DFT results

PtNb<sub>2</sub>Se<sub>6</sub> (C2/m), neutral oxygen in an interstitial position, calculated in a cell of 27 atoms / rVV10 / near-Fermi-level density of states (DOS, window half-width ≈ 0.4 eV): 0.252 states/eV per atom
BaCuSb (P6<sub>3</sub>/mmc), (11-20) surface plane, 9.1 Å slab / PBEsol / E<sub>vac</sub> − E<sub>VBM</sub>: 3.40 eV
cubic Rb<sub>3</sub>Bi, (110) surface plane, 6.3 Å slab / MS-PBEl / conduction band minimum below the vacuum level: 1.80 eV
Y<sub>2</sub>CdGe<sub>2</sub> (P4/mbm), gallium atom occupying a germanium lattice site, 1 in every 12 substituted / r2SCAN+SOC / near-Fermi-level density of states (DOS, window half-width ≈ 0.4 eV): 0.309 states/eV per atom
half-Heusler HoPdBi / PBEsol / cell volume per atom: 24.5 A^3/atom
ordered Zr<sub>0.75</sub>Ti<sub>0.25</sub>N (I4/mmm), (100) surface plane, 9.0 Å slab / HSE06 / vacuum work function: 1.95 eV
Ga<sub>6</sub>P<sub>3</sub>As<sub>2</sub>Sb (Pmm2), neutral vacancy on the gallium sublattice (site 3 of 6), calculated in a cell of 24 atoms / PBEsol (remark: doubtful) / net μ<sub>spin</sub> per cell: 0.006 μB / largest on-site spin moment: 0.001 μB
Y2RuFeSi2 (P-4m2) / r2SCAN / near-Fermi-level density of states (DOS, window half-width ≈ 0.4 eV): 0.698 states/eV per atom
Mg<sub>4</sub>IrPtSi<sub>2</sub> (P-6m2), (11-20) surface plane, 4.2 Å slab / PBEsol / vacuum work function: 4.01 eV
Fe4CoPt2Ni (P4mm) / r2SCAN / a-axis length: 2.733 Å / lattice constant c: 13.61 Å / density: 11.94 g/cm³ / ⟨d<sub>NN</sub>⟩: 2.543 Å / minimum nearest-neighbour distance: 2.422 Å
phosphorus, oxygen substitutional in a sheet, 1 in every 48 substituted / r2SCAN / a-axis length: 3.252 Å / unit-cell edge length b: 4.655 Å / thickness d from the bottommost to the topmost atom: 2.589 Å / average distance from the dopant site to its 3 nearest neighbors: 2.131 Å / ΔA<sub>atom</sub>/A<sub>atom</sub>: -0.690 %
ordered LaP<sub>0.8</sub>As<sub>0.2</sub> (Immm), (001) surface plane, 10.6 Å slab / HSE06 / calculated electronic band gap: 0.00 eV
Mg2SiGeO6 (P1) / GLLB-SC / calculated largest gap near E<sub>F</sub>: 2.813 eV / calculated electronic gap between occupied and empty levels: 2.813 eV
Sr<sub>2</sub>TiTaO<sub>6</sub> (Fm-3m), neutral antisite titanium on the tantalum sublattice, calculated in a cell of 40 atoms / r2SCAN / near-Fermi-level density of states (DOS, window half-width ≈ 0.4 eV): 0.198 states/eV per atom
Mo2GaC MAX phase (P63/mmc) / LDA / near-Fermi-level density of states (DOS, window half-width ≈ 0.2 eV): 0.567 states/eV per atom
W<sub>2</sub>Mo<sub>2</sub>RuRhCo<sub>10</sub> (Imm2) / PET-OMat-S (machine-learned potential) / transverse sound velocity v<sub>t</sub> of the polycrystalline aggregate: 3.300 km/s / Debye temperature from elastic constants: 477.7 K
HgZn4S2Te3 (Cm), (010) surface, 4.1 Å film / HSE06 / conduction band minimum below the vacuum level: 3.03 eV
VMoAs<sub>4</sub> (Cm), (010) surface plane, 6.5 Å slab / BEEF-vdW (remark: doubtful: it includes the strain energy of another functional's geometry) / surface energy: 1.39 J m⁻²
vanadium dioxide (I4<sub>1</sub>/amd) / HSE06 / net magnetization: 0.33 Bohr magnetons per atom
BaCuBSe<sub>3</sub> (C2/m), (100) surface plane, 5.1 Å slab / PBEsol / calculated electronic band gap: 0.89 eV
La<sub>2</sub>Au<sub>3</sub>AgSi<sub>4</sub> (P-4m2), neutral antisite silver on the gold sublattice (5-fold site), calculated in a cell of 30 atoms / PBEsol / near-Fermi-level density of states (DOS, window half-width ≈ 0.4 eV): 0.329 states/eV per atom
YRhAu2 (I4/mmm), neutral Rh interstitial, 36-atom cell, from the pure elements / r2SCAN / energy of formation: 3.43 eV
SrVSi2O7 (P21/m), Al substituting for V, 1 in 4 / MS0 (remark: doubtful: the moment doesn't fit the electron count, so bands are partly filled on this k-mesh) / calculated largest gap near E<sub>F</sub>: 2.230 eV / calculated electronic gap between occupied and empty levels: 0.000 eV
clinopyroxene CaZnGe2O6 (C2/c) / PBEsol / cell volume per atom: 11.9 A^3/atom; vs experimental value: volume = 12.01 Å³/atom (298 K, diffraction)